Computed values

Cd-Ir-Al compound Cd₅Ir₆Al [Immm] by r²SCAN+SOC -> computed bandgap 0.00 eV
C₁₄H₁₆N₂Se₆ [P1̄], at a pressure of 4 GPa by HSE06+D3(BJ) -> computed bandgap 1.33 eV
BaNb₇O₉ (barium niobium oxide) [P4/mmm] by HSE06 -> computed bandgap 0.00 eV
K2NiF4-type dicalcium silicate [I4/mmm] by LDA -> computed bandgap 4.20 eV
ordered RbSr₀.₅Ca₀.₅As₀.₅P₀.₅ [Pm] by r²SCAN -> computed bandgap 1.63 eV
Sc4ZrFe5 [P4/mmm] by AM05 -> computed bandgap 0.00 eV
cubic perovskite barium zirconate, initialized in Pm-3m symmetry by PBEsol -> computed bandgap 3.16 eV; vs measured: band gap = 4.8 eV (cubic perovskite, powder, UV-visible spectroscopy)
diamond (carbon) by HSE06 -> computed bandgap 5.35 eV; vs measured: band gap = 5.4 eV (diamond, 298 K)
VPO₅ (vanadyl phosphate) [P4₂/mbc] by GW (G0W0@r²SCAN) -> computed bandgap 3.98 eV
ilmenite-type zinc metatitanate [R3̄], +1% [0001] uniaxial strain by HSE06 -> computed bandgap 4.82 eV; vs measured: unstrained ZnTiO3 (R-3): band gap = 3.1 eV
AuRhSe2 [P63/mmc] by HSE06 -> computed bandgap 0.89 eV
RbCuCaS₂ (rubidium copper calcium sulfide) [Cmme] by DD-r²SCANH -> computed bandgap 4.40 eV
HfSSe [P63mc], -0.75% uniaxial strain along [1-100] by DD-RSH-CAM -> computed bandgap 1.38 eV
Sr3GeO [Pnma], -2.4% uniaxial strain along [010] by HSE06 (remark: doubtful: the k-mesh, or the interpolation on it, may be too coarse) -> computed bandgap 0.82 eV
Pt₃Se₄Te₂ [Cm], at a pressure of 3 GPa by r²SCAN+D3(BJ) -> computed bandgap 0.00 eV
C₄H₉NO₄S [Pc] by LDA -> computed bandgap 3.74 eV